A-type lutetium oxide by GGA-PBEsol -> stiffness matrix element C44 88.51 GPa, Poisson's ratio (Hill) 0.365, vL (polycrystal) 4.638 km s⁻¹, aggregate shear-wave velocity VS 2.136 km s⁻¹, Debye characteristic temperature from elastic data 308.7 K [experimental value: Lu2O3 (Mn2O3 type, Ia-3): Poisson's ratio = 0.287 (polycrystal, 293 K, 96% dense, resonance), longitudinal speed of sound = 5.073 km/s (polycrystal, 293 K, 96% dense, resonance), transverse speed of sound = 2.772 km/s (polycrystal, 293 K, 96% dense, resonance), Debye temperature = 376.1 K (polycrystal, 293 K, from elastic constants, 96% dense)]
Ti3Nb2CN4 [I4mm, #107], neutral Nb vacancy defect (next to 4 C and 2 N), 50-atom cell, from the pure elements by r²SCAN -> formation energy 2.87 eV
B2NP [R3m], (11-20) surface, 4.4 Å film by r²SCAN -> surface formation energy 1.02 J/m^2
titanium vanadium oxide Ti2VO6 [P42/mnm, #136], neutral O vacancy defect (site 1 of 2), 36-atom cell by HSE03 (remark: doubtful) -> theoretical maximum gap around the Fermi energy 0.676 eV
potassium scandium ruthenium oxide K2ScRuO6 [Fm-3m, #225], substitutional Rb on the K site, 1 in 8 by mBEEF (remark: doubtful: it includes the strain energy of another functional's geometry) -> energy of substitution 0.42 eV
lanthanum palladium tin germanide La2Pd6SnGe [C2/m, #12] by r²SCAN -> bulk modulus K 92 GPa
delta-Pd2Al3 [P-3m1, #164], substitutional Lu on the Pd site, 1 in 12 by SOGGA -> density of electronic states g(E) within roughly 0.4 eV on either side of the Fermi level 0.246 states/eV per atom
intermetallic ScAu2Zn2Ga (11-20) [P-3m1, #164], 4.5 Å film by r²SCAN -> density of electronic states g(E) within roughly 0.2 eV on either side of the Fermi level 0.419 states/eV per atom
intermetallic MnCo3Fe6Ni6 [I4mm, #107] by r²SCAN -> average volume per atom 11.3 Å³/atom
Ag2InBS4 (100) [I-4, #82], 13.9 Å film by HSE06 -> theoretical energy gap 2.31 eV
Zr2SnS6 [P-3m1], Te substituting for S (site 3 of 3), 1 in 24 by DD-RSH-CAM -> theoretical maximum gap around the Fermi energy 1.335 eV, theoretical energy gap between occupied and unoccupied states 1.335 eV
hafnium niobium tin sulfide HfNbSnS6 [P312, #149], sheet, 2 layers by r2SCAN+rVV10 -> density of electronic states g(E) within roughly 0.2 eV on either side of the Fermi level 0.233 states/eV per atom
cadmium oxide [P63mc, #186] by HSE06 -> theoretical maximum gap around the Fermi energy 1.056 eV, theoretical energy gap between occupied and unoccupied states 1.056 eV [experimental value: CdO (Fm-3m): optical gap = 2.1 eV (mostly optical data, may exceed electronic gap)]
scandium(III) sulfide [Fddd, #70], substitutional Br on the S site (site 2 of 2), 1 in 24 by r²SCAN -> lattice parameter a 7.444 Å, lattice constant b 10.39 Å, lattice parameter c 22.14 Å, mean distance between the dopant and its 4 nearest neighbours 2.806 Å, relative change in mean atomic volume 0.217 %
Mn3FeNi2 [P4/mmm], (110) surface, 8.1 Å film by GGA-PBEsol (remark: doubtful) -> WF 4.72 eV
Ge4Si11C [Pm, #6], neutral Si vacancy defect (site 6 of 11), 32-atom cell by GGA-PBEsol -> density of electronic states g(E) within roughly 0.4 eV on either side of the Fermi level 0.159 states/eV per atom
Hf2CrN3 [Immm] by N12 -> magnetization M 0.35 μB per atom
barium chromate (100) [I41/amd, #141], 3.9 Å film by GW (G₀W₀@r2SCAN) -> theoretical energy gap 7.01 eV [experimental value: bulk BaCrO4 (Pnma): band gap = 2.63 eV (powder, UV-visible diffuse reflectance)]
scandium silver telluride Sc6AgTe2 [P-62m, #189], (10-10) surface plane, 6.7 Å film by r2SCAN+rVV10 -> WF 3.41 eV
wurtzite GaN [P63mc], Ni substituting for Ga, 1 in 18 by r2SCAN+rVV10 -> energy of substitution 3.01 eV
cotunnite HfO2 [Pnma] by HSE06 -> theoretical maximum gap around the Fermi energy 4.924 eV, theoretical energy gap between occupied and unoccupied states 4.924 eV [experimental value: HfO2 (phase not stated): band gap = 5.6 eV]
calcium indium nitride Ca9In4N [P-1, #2], neutral Ca interstitial, 28-atom cell, from the pure elements by GGA-PBEsol -> formation energy 1.16 eV
LiInF3 [P-1] by HISS+SOC -> theoretical energy gap 5.43 eV
intermetallic PtNiCuAl3 [P3m1, #156], neutral Cu-on-Pt antisite, 36-atom cell, from the pure elements by HSE06 (remark: doubtful: it includes the strain energy of another functional's geometry) -> formation energy 2.07 eV
YNiAu [P21/c], (001) surface, 10.3 Å film by HSE06 -> theoretical energy gap 0.00 eV
plutonium germanide PuGe3 [Pm-3m, #221] by GGA-PBEsol (remark: not the ground state) -> density of electronic states g(E) within roughly 0.2 eV on either side of the Fermi level 1.598 states/eV per atom, average electron speed at the Fermi level 2.103 10⁵ m/s, spin polarization near EF 61.54 %, highest spin moment of any atom 4.568 μ_B
Sn3SiGe4 [Cm], neutral Ge vacancy (site 8 of 8), 48-atom cell by GGA-PBEsol (remark: doubtful: a label or description may not fit the structure that was computed) -> density of electronic states g(E) within roughly 0.4 eV on either side of the Fermi level 0.196 states/eV per atom
Pd7InSb2As2 [C2/m] by HSE06 (remark: doubtful: it includes the strain energy of another functional's geometry) -> formation enthalpy -0.53 eV atom⁻¹
ScTi3Co6Ni2 [R3m] by SOGGA (remark: doubtful: it includes the strain energy of another functional's geometry) -> formation enthalpy -0.31 eV atom⁻¹
manganese zinc gallium carbide Mn4ZnGaC2 [P-6m2, #187] by HISS -> density of electronic states g(E) within roughly 0.4 eV on either side of the Fermi level 0.273 states/eV per atom, spin polarization near EF -4.84 %, highest spin moment of any atom 3.179 μ_B
ilmenite-type calcium stannate (10-11), 4.5 Å film by HSE06 -> theoretical energy gap 3.87 eV [experimental value: bulk CaSnO3 (R-3): band gap = 4.4 eV (powder, optical absorption)]
ytterbium nickel carbide YbNiC2 [Amm2, #38] by r²SCAN (remark: 4f moments left out) -> magnetization M 0.00 μB per atom